{"compound": "Zn2Hg2CdTe5", "space_group": "R3m, no. 160", "method": "HSE06", "calculated band gap E_g [eV]": 0.86}
{"compound": "SnTa2TiS8", "space_group": "P2/m, no. 10", "method": "HSE06+D3(BJ)", "density of states within about 0.4 eV of the Fermi energy [states/eV per atom]": 0.319}
{"compound": "ZnGe3C2", "space_group": "P3m1, no. 156", "method": "r²SCAN", "crystal density [g/cm^3]": 5.500, "⟨d_NN⟩ [angstrom]": 1.954, "length of lattice vector a [angstrom]": 3.459, "unit cell dimension c [angstrom]": 8.956, "mean distance between the zinc site and the 3 closest atoms [angstrom]": 2.071}
{"compound": "IrTa9", "space_group": "C2/m, no. 12", "system": "cell parameters taken from V9Ir", "method": "r²SCAN", "calculated band gap E_g [eV]": 0.00}
{"compound": "Ni2FeSe4", "space_group": "C2/m, no. 12", "system": "spin-parallel state", "method": "BLYP", "calculated band gap E_g [eV]": 0.00, "measured": "Ni2FeSe4 (C2/m): band gap = 0 eV (metallic, no gap)"}
{"compound": "TaS2", "system": "2D sheet, uniaxial strain of -2.4% in the sheet plane, transverse to the shortest primitive vector", "method": "LDA", "E_vac − E_F [eV]": 6.18}
{"compound": "C14H12N2Se4", "space_group": "P-1", "method": "HSE06+D3(BJ)", "density of states within about 0.4 eV of the Fermi energy [states/eV per atom]": 0.069}
{"compound": "Al2Cu4Ni", "space_group": "R-3m, no. 166", "method": "HSEsol", "V/N [A^3/atom]": 12.2}